Computed values

According to LDA, Cs$_{2}$AgCrCl$_{6}$ [P$\bar{3}$m1, trigonal] (uniaxial strain ε = +2% along [11$\bar{2}$0]) has a maximum local spin moment of 2.710 μB, a strain-induced change in total energy of 1.020 meV/atom and a uniaxial normal stress (compression negative) of 0.617 GPa.
At the r²SCAN level, La$_{2}$Cr$_{2}$O$_{7}$ [Cc, monoclinic] shows a maximum local spin moment of 2.200 μB.
According to PBE+U, Cu$_{2}$Mn$_{3}$SbO$_{8}$ [R$\bar{3}$m, rhombohedral] has a maximum local spin moment of 4.240 μB.
According to rVV10, FeBr3 [R-3] (-1.2% biaxial strain in the (0001) plane) has a maximum local spin moment of 3.592 μB, a strain-induced change in total energy of 1.354 meV/atom and a half-trace of the in-plane stress tensor (compression negative) of -0.684 GPa. As measured, unstrained FeBr3 (R-3) has an ordered moment of 4.9 μB (single crystal, for Fe, 4.8 K, single-crystal neutron diffraction).
At the PBE level, NiZrF$_{6}$ [Fm$\bar{3}$m, cubic] shows a maximum local spin moment of 1.744 μB.
According to PBE, CuRh$_{2}$O$_{4}$ [Fd$\bar{3}$m, cubic] has a maximum local spin moment of 0.000 μB. As measured, CuRh2O4 (tetragonally distorted spinel, I41/amd) has an ordered moment of 0.56 μB (powder, for Cu, 4 K, neutron scattering).
At the PBE level, CoNiF$_{4}$ [Cmmm, orthorhombic] (+1.2% shear, axes [001] and [010]) shows a maximum local spin moment of 2.623 μB, a strain-induced change in total energy of -30.64 meV/atom and a tangential stress of 0.428 GPa.
According to LDA, corundum-type chromia (uniaxial strain ε = -0.75% along [0001]) has a maximum local spin moment of 2.694 μB. As measured, unstrained Cr2O3 (corundum, R-3c) has an ordered moment of 2.76 μB (for Cr, extrapolated to 0 K).
At the PBEsol level, MnHg$_{2}$S$_{3}$ [I$\bar{4}$m2, tetragonal] shows a maximum local spin moment of 3.788 μB.
According to rev-vdW-DF2, manganese(II) chloride (MnCl$_{2}$) [C2/m, monoclinic] (+3% shear, axes [010] and [100]) has a maximum local spin moment of 4.401 μB, a strain-induced change in total energy of 1.203 meV/atom and a tangential stress of 0.578 GPa.
According to PBEsol, NiWO4 [P2/c] (+1.5% uniaxial strain along [001]) has a maximum local spin moment of 1.540 μB, a strain-induced change in total energy of 1.626 meV/atom and a uniaxial normal stress (compression negative) of 3.564 GPa. In the lab, unstrained NiWO4 (P2/c) shows an ordered moment of 2.25 μB (single crystal, for Ni, single-crystal neutron diffraction).
At the HSEsol level, cobalt chloride (CoCl$_{2}$) [P$\bar{3}$m1, trigonal] shows a maximum local spin moment of 2.679 μB. Measurements on CoCl2 (rhombohedral, R-3m) find an ordered moment of 3.1 μB (for Co, neutron diffraction).
According to r²SCAN, CuNiInF6 [P42nm] has a maximum local spin moment of 1.720 μB.
At the PBEsol level, a sheet of CdNi2Br6 (-1% uniaxial strain in its plane, at right angles to a shortest lattice vector) shows a maximum local spin moment of 1.339 μB, a strain-induced change in total energy of 0.596 meV/atom and a uniaxial membrane stress (negative in compression) of -0.399 N/m.
At the HSEsol level, ilmenite TiFeO$_{3}$ (uniaxial strain ε = +2% along [0001]) shows a maximum local spin moment of 3.668 μB. Measurements on unstrained TiFeO3 (R-3) find an ordered moment of 4 μB (for Fe, approximate, neutron diffraction).
According to PBE+U, VNbO$_{4}$ [Pmma, orthorhombic] (AFM, alternating (010) planes) has a maximum local spin moment of 1.536 μB.
According to r²SCAN, Cr2OsO6 [P42/mnm] has a maximum local spin moment of 2.740 μB.
At the HSE06 level, CrNiSe$_{2}$ [P$\bar{3}$m1, trigonal] (remark: doubtful) shows a maximum local spin moment of 3.476 μB.
At the HSE06 level, manganese orthotellurate (Mn$_{3}$TeO$_{6}$) [R$\bar{3}$, rhombohedral] (remark: not the ground state) shows a maximum local spin moment of 4.588 μB.
At the r²SCAN level, Rb$_{5}$Fe$_{2}$CrO$_{6}$ [I$\bar{4}$2d, tetragonal] shows a maximum local spin moment of 3.470 μB.
At the LDA+U level, CdNiCl$_{4}$ [C2/m, monoclinic] (uniaxial strain ε = -2.4% along [010]) shows a maximum local spin moment of 1.674 μB.
According to PBE+U, EuMnGaAl$_{2}$ [Pnma, orthorhombic] has a maximum local spin moment of 6.740 μB.
At the PBE+U level, Cs$_{2}$MnCoF$_{6}$ [P4/mmm, tetragonal] shows a maximum local spin moment of 4.680 μB.
At the HSE06 level, a sheet of CuBr2 shows a maximum local spin moment of 0.558 μB.